formula; space group; system; theory; atomic volume [A^3/atom]; expt.
3C-SiC; -; -; RPBE; 10.7; volume = 10.35 Å³/atom (diffraction)
C15 CaAl₂; -; -; PBEsol; 20.8; volume = 21.49 Å³/atom (diffraction)
KInP₂S₇; C2, #5; -1.5% (010) biaxial strain; PBEsol; 24.2; unstrained KInP2S7 (C2): volume = 24.74 Å³/atom (diffraction)
Ga2AlP2Sb; P3m1; -; PET-OMAD-S (machine-learned potential); 22.7; -
PtNi2; P-3m1; -; PBEsol; 12.3; -
Mg₂SnO₃; P-3m1, #164; -; PBEsol; 11.4; -
InS; P6₃mc, #186; -; r²SCAN+D3(BJ)-ATM; 26.6; InS (Pnnm): volume = 23.29 Å³/atom (diffraction)
NaZnHF₂; Pmmm, #47; at 5 gigapascals; LDA; 9.7; -
Ge₂BiSb₃Te₈; Pm, #6; -2% (001) biaxial strain; rev-vdW-DF2; 31.0; -
CdZnSe₂; P3m1, #156; -; PET-OMAD-S (machine-learned potential); 25.2; -
Pt₅InP; P4/mmm, #123; -1.5% (001) biaxial strain; PBEsol; 15.3; -
LiPbN; P4₂/mmc, #131; -; PET-MAD-S 1.6 (machine-learned potential); 16.9; -